Comparing methods with experiment: volume

KZn13 (Fm-3c): experiment: 16.94 Å³/atom (diffraction) | calculated: r²SCAN 16 Å³/atom; SevenNet-l3i5 (machine-learned potential) 17.01 Å³/atom; GGA-PBEsol 15.86 Å³/atom
cubic perovskite BaIrO3: experiment: 13.79 Å³/atom (diffraction) | calculated: PBE0 12.87 Å³/atom; BEEF-vdW 13.59 Å³/atom; GGA-PBE 13.59 Å³/atom; GGA-PBEsol 12.86 Å³/atom; r²SCAN 13.06 Å³/atom
Sm2Mo4O15 (P-1): experiment: 15.40 Å³/atom (diffraction) | calculated: r²SCAN 15.43 Å³/atom
antiperovskite Sr3PbO (Pm-3m): experiment: 27.32 Å³/atom (diffraction) | calculated: GGA-PBEsol 26.9 Å³/atom; r²SCAN 27.6 Å³/atom; HSE 27.63 Å³/atom; LAK 28.67 Å³/atom; DFT-LDA 25.79 Å³/atom